Zr4Te3Se5 (Cm, No. 8) by rVV10 => formation energy -1.13 eV per atom
SbPO2F6 (P-1) by HSE06+D3(BJ) => volume 14.5 Å³ per atom
PtNiSe4 (P2/m) by PBEsol+DMFT => largest lasting moment of a d shell in the paramagnet 0.086 μB, largest instantaneous moment of a d shell 0.985 μB, mass enhancement of the quasiparticles 1.094
ScMg2 (Cmcm, No. 63) by r2SCAN => formation energy -0.01 eV per atom
GaAl4P2As3 (I-4m2, No. 119), +1.5% uniaxial strain along [110] by rev-vdW-DF2 => energy relative to the unstrained cell 1.214 meV/atom, uniaxial stress, positive in tension 1.197 GPa
Cs2SeS2 (Cmc21, No. 36) by PBEsol => bulk modulus 14 GPa
Ba2AgCu (R3m), -1% biaxial strain in the (11-20) plane by LDA => volume 33.2 Å³ per atom
NiAs-type SnCu (P63/mmc, No. 194), +2% biaxial strain in the (0001) plane by r²SCAN+SOC => density of states within about 0.2 eV of the Fermi level 0.323 states/eV per atom, mean Fermi velocity 11.91 10⁵ m/s, mean in-plane stress, positive in tension 3.319 GPa
Pt4Pd4ZnAg (C2/m, No. 12) by r2SCAN => formation energy -0.13 eV per atom
MoN (P63/mmc, No. 194), -0.75% uniaxial strain along [0001] by PET-MAD-S 1.6 (machine-learned potential) => volume 10.0 Å³ per atom [measured: unstrained MoN (P63mc): volume 10.01 Å³/atom (diffraction)]
Na3LiBr4 (Pm-3m) by LDA => formation energy -1.79 eV per atom
MgAgScTe3 (Cm, No. 8) by HSE06 => density 4.531 g/cm³, mean distance to the nearest neighbour 2.777 Å, lattice constant a 15.10 Å, lattice constant b 4.637 Å, lattice constant c 6.483 Å, β of the conventional cell 115.3 °
Al2BP2As (P3m1, No. 156) by evGW0@r²SCAN => theoretical band gap 1.90 eV
TaNO (C2/m, No. 12), -2.4% biaxial strain in the (001) plane by r²SCAN+D3(BJ) => energy relative to the unstrained cell 24.35 meV/atom, mean in-plane stress, positive in tension -12.23 GPa
Hg3S2Se (P-4m2, No. 115) by r2SCAN => volume 27.2 Å³ per atom
Ti2Cu (P21/m, No. 11) by PET-MAD-S 1.6 (machine-learned potential) (remark: doubtful) => shear modulus (Hill average) 45.11 GPa, Young's modulus (Hill average) 119.2 GPa, Poisson's ratio (Hill average) 0.321, longitudinal speed of sound in a polycrystal 5.413 km/s, transverse speed of sound in a polycrystal 2.777 km/s, elastic Debye temperature 374.9 K
Ti3Ir2CuGa2Al (Amm2, No. 38) by PBEsol => density of states within about 0.2 eV of the Fermi level 0.440 states/eV per atom, shear modulus (Hill average) 92.45 GPa, Young's modulus (Hill average) 236.8 GPa, Poisson's ratio (Hill average) 0.281, longitudinal speed of sound in a polycrystal 5.612 km/s, transverse speed of sound in a polycrystal 3.098 km/s
V4IrAu (P4/mmm, No. 123) by PET-OMat-S (machine-learned potential) => volume 14.4 Å³ per atom
Mg5HgSe4Te2 (P3m1, No. 156) by r2SCAN => mean electron effective mass 0.17 electron masses
Hf2NbAs (P4/mmm, No. 123) by PBEsol => density of states within about 0.2 eV of the Fermi level 0.586 states/eV per atom, mean Fermi velocity 4.242 10⁵ m/s, shear modulus (Hill average) 76.23 GPa, Young's modulus (Hill average) 194.5 GPa, elastic constant C11 237.4 GPa, elastic constant C12 116.9 GPa
Cs3RbAg2Bi2 (Pm, No. 6) by r2SCAN => hole mass (harmonic mean over directions) 1.765 m_e
GaAs (P63/mmc, No. 194) by PBEsol => volume 18.9 Å³ per atom [measured: GaAs (F-43m): volume 22.59 Å³/atom (diffraction)]
Mg3Y (Pm-3m) by HSE06 => lowest optical phonon at the zone centre (negative if imaginary) 158.4 cm⁻¹
PbCd2Se3 (Imm2, No. 44) by PBEsol => theoretical band gap 1.42 eV